Cd4ZnTe5 (Imm2) was studied in PBE+D3, where its atomic volume equals 34 Å3/atom.
Zn2SSe (P3m1) was studied in PET-OMAD-S (machine-learned potential), where its atomic volume equals 21 Å3/atom.
CdAl2SnO6 (P-3m1) was studied in rev-vdW-DF2, where its atomic volume equals 12 Å3/atom.
Within MACE-MPA-0 (machine-learned potential), Na4CuPdF8 (P-1) (+0.8% biaxial strain parallel to (100)) is found to have an atomic volume of 14 Å3/atom.
Within MACE-MPA-0 (machine-learned potential), ThFe4Al8 (I4/mmm) is found to have an atomic volume of 15 Å3/atom.
Within PBEsol, D022 TiAl3 (at 4.5 GPa) is found to have an atomic volume of 15 Å3/atom.
TiSn3S4Se4 (C2/m) (+2% biaxial strain parallel to (010)) was studied in SevenNet-l3i5 (machine-learned potential), where its atomic volume equals 26 Å3/atom.
Within LDA, Pb2SSe (P4/nmm) (at 1.5 GPa) is found to have an atomic volume of 25 Å3/atom.
Experiment gives YNbO4 (C2/c) a volume of 12.22 Å³/atom (diffraction). Within LDA, YNbO4 (P-4m2) is found to have an atomic volume of 11 Å3/atom.
In experiments on YP (Fm-3m), the volume is 22.69 Å³/atom (diffraction). rock-salt YP was studied in PBE, where its atomic volume equals 23 Å3/atom.
Ca3HgCu2O6 (P2/m) was studied in r²SCAN, where its atomic volume equals 13 Å3/atom.
Experiment gives TiN (Fm-3m) a volume of 9.49 Å³/atom (diffraction). Within PBEsol, rock-salt TiN is found to have an atomic volume of 9 Å3/atom.
As measured, unstrained PtGe (Pnma) has a volume of 16.08 Å³/atom (diffraction). MnP-type PtGe (Pnma) (+2.25% biaxial strain parallel to (001)) was studied in LDA, where its atomic volume equals 16 Å3/atom.
Within SevenNet-0 (machine-learned potential), PdNi3Ag2Sn2 (Pm) (+0.75% biaxial strain parallel to (010)) is found to have an atomic volume of 16 Å3/atom.
Within MACE-MPA-0 (machine-learned potential), Ni2GaAl2 (P3m1) is found to have an atomic volume of 14 Å3/atom.
Na4MnN2S (P4/mmm) was studied in r²SCAN, where its atomic volume equals 15 Å3/atom.